{"compound": "HoAu2", "space_group": "I4/mmm", "expt.": "a = 3.677, c = 8.942 Å (diffraction)", "method": "AM05", "lattice parameter a [Å]": 3.659, "c-axis lattice parameter [Å]": 8.894}
{"compound": "monoclinic K2EuSiSe5", "space_group": "#14", "method": "HSE06+D3", "formation energy [eV per atom]": -1.29}
{"compound": "Li3NiCoMnO6", "space_group": "C2", "method": "LDA", "remark": "in its own antiferromagnetic order", "net magnetic moment μ [μB per atom]": 0.00}
{"compound": "trigonal SrMn2As2", "space_group": "#164", "method": "HSE06", "remark": "in its own antiferromagnetic order", "net magnetic moment μ [μB per atom]": 0.00}
{"compound": "monoclinic gallium bromide", "space_group": "#14", "method": "HSE06+D3", "calculated smallest direct gap [eV]": 4.48}
{"compound": "hexagonal trisodium antimonide", "expt.": "volume = 29.48 Å³/atom (diffraction)", "method": "BEEF-vdW", "mean atomic volume [A^3/atom]": 29.9}
{"compound": "monoclinic tungsten(IV) oxide", "method": "r²SCANh", "local spin moment on W [μB]": 0.00}
{"compound": "tetragonal Ti2Ag", "space_group": "#139", "expt.": "a = 2.96, c = 11.85 Å (MoSi2 type (C11b), converted to the accepted unit cell)", "method": "PBE+D3", "lattice parameter a [Å]": 2.887, "c-axis lattice parameter [Å]": 11.888}